DFT results

ferroelectric LiTaO3 (R3c)
functional: WC
calculated band gap: 3.86 eV
experiment: band gap 4.7 eV

rhombohedral MgHg2Zn2O5 (R3m, no. 160)
functional: HSE06
volume: 13.8 Å³ per atom

orthorhombic NbRuPdCu (Pmmm, no. 47)
functional: PBEsol
volume: 14.0 Å³ per atom

triclinic SiGe3O8 (P1, no. 1)
functional: rigid-ion Morse (force field)
volume: 19.6 Å³ per atom

L12 VRh3
functional: LDA
density of states within about 0.4 eV of the Fermi level: 0.765 states/eV per atom

hexagonal Ni3GaSi2 (P6/mmm, no. 191)
functional: HSE06
density of states within about 0.2 eV of the Fermi level: 0.204 states/eV per atom

tetragonal NiAgAl4 (P4/mmm, no. 123)
functional: MACE-MPA-0 (machine-learned potential)
lowest optical phonon at the zone centre (negative if imaginary): 127.0 cm⁻¹

Cu2InBSe4 (I-4)
functional: r2SCAN
remark: without LO-TO splitting
top optical phonon: 518 cm⁻¹

orthorhombic Ca3YLu2Ir6 (Cmmm, no. 65)
functional: BEEF-vdW
remark: doubtful: it includes the strain energy of another functional's geometry
energy of formation: -0.55 eV per atom

rhombohedral LaAlO3 (R-3c, no. 167)
functional: r2SCAN
static permittivity: 26.8
experiment: static permittivity 24 (single crystal, 300 K, at 10 GHz)

HfLiNi (I4mm)
functional: PBEsol
density of states within about 0.2 eV of the Fermi level: 0.491 states/eV per atom
mean Fermi velocity: 3.579 10⁵ m/s
shear modulus (Hill average): 37.73 GPa
Young's modulus (Hill average): 98.23 GPa
elastic constant C11: 136.1 GPa
elastic constant C12: 89.39 GPa

wurtzite AlSb (P63mc), -2.25% biaxial strain in the (0001) plane
functional: r2SCAN
remark: without LO-TO splitting
top optical phonon: 333 cm⁻¹
experiment: unstrained AlSb (F-43m): highest zone-centre phonon 319 cm⁻¹ (infrared reststrahlen reflectivity)

rhombohedral In3Al2As5 (R3m, no. 160), at 3 GPa
functional: r2SCAN
volume: 25.1 Å³ per atom

NiSi2 (Fm-3m), +4.5% shear strain between [110] and [001]
functional: r2SCAN
remark: without LO-TO splitting
top optical phonon: 351 cm⁻¹

SrCaPd2Zn (Imm2)
functional: HSE06
remark: without LO-TO splitting
top optical phonon: 178 cm⁻¹

Sc3Pt2Al (Immm)
functional: r2SCAN+SOC
energy of formation: -1.09 eV per atom